LDA predicts that C14H10B2Cl4O4 (P-1) has a calculated band gap of 2.62 eV.

SOGGA gives Sc4SbTe2Se (I4/mmm) a volume of 23.1 Å³ per atom.

PBEsol predicts that CsGeSbCl6 (P312) has an electron effective mass of 0.80 electron masses.

PET-MAD-S 1.6 (machine-learned potential) gives orthorhombic tricopper germanide (biaxially strained by +2% in the (001) plane, cell otherwise fixed) an energy relative to the unstrained cell of 7.916 meV/atom and a mean in-plane stress, positive in tension of 4.902 GPa.

HSEsol predicts that ZrHf3S5Te3 (P3m1) has a density of states within about 0.4 eV of the Fermi level of 0.175 states/eV per atom.

PBEsol predicts that GaInLi2Se4 (I-42m) has a bulk modulus of 18 GPa.

PET-OMat-S (machine-learned potential) gives In4PSb3 (R3m) (-1.5% uniaxial strain along [0001]) a volume of 33.6 Å³ per atom.

r²SCAN gives Ni4FeV (Cmmm) (remark: doubtful) a bulk modulus of 203 GPa.

HSE06 predicts that B2 TiNi (P = 16 GPa) has a density of states within about 0.2 eV of the Fermi level of 0.703 states/eV per atom and a mean Fermi velocity of 5.948 10⁵ m/s.

HSE06 gives ordered In0.5Al0.5S (R-3m) a density of states within about 0.2 eV of the Fermi level of 0.030 states/eV per atom.

rMS-RPBEl gives CuCo3CaB (P6/mmm) a magnetic moment of 0.45 μB per atom.

PBEsol predicts that zinc germanium diphosphide (Pmn21) has a calculated band gap of 0.00 eV. When ZnGeP2 (I-42d) is measured, the band gap is 2.05 eV (experimental pseudodirect gap quoted from Landolt-Börnstein).

PBEsol predicts that SnTiBa2O6 (Fm-3m) has a lowest optical phonon at the zone centre (negative if imaginary) of 120.4 cm⁻¹, a mean electronic relative permittivity of 5.313, a long-wavelength refractive index (mean over directions) of 2.305 and a birefringence (extraordinary less ordinary index) of 0.000.

HSE06 predicts that Sr2OTe (P4/nmm) (P = 2 GPa) has an onset of strong absorption (10 per μm) of 3.898 eV, a reflectance at 589 nm of 15.20 %, a refractive index at 589 nm of 2.278, an extinction coefficient at 589 nm of 0.000, a refractive index at 193 nm of 2.489 and an extinction coefficient at 193 nm of 1.529.

MACE-MPA-0 (machine-learned potential) gives Al4La2Si4ON (P4/mmm) (remark: doubtful: it relaxed to a cell whose proportions differ from the given one's by over 8%) an elastic constant C44 of 8.99 GPa, a Poisson's ratio (Hill average) of 0.413, a longitudinal speed of sound in a polycrystal of 5.832 km/s, a transverse speed of sound in a polycrystal of 2.245 km/s and an elastic Debye temperature of 297.7 K.

PBEsol+D3(BJ) predicts that boric oxide-I (relaxed from P31) has an energy relative to the P3121 structure of 0.00 meV/atom.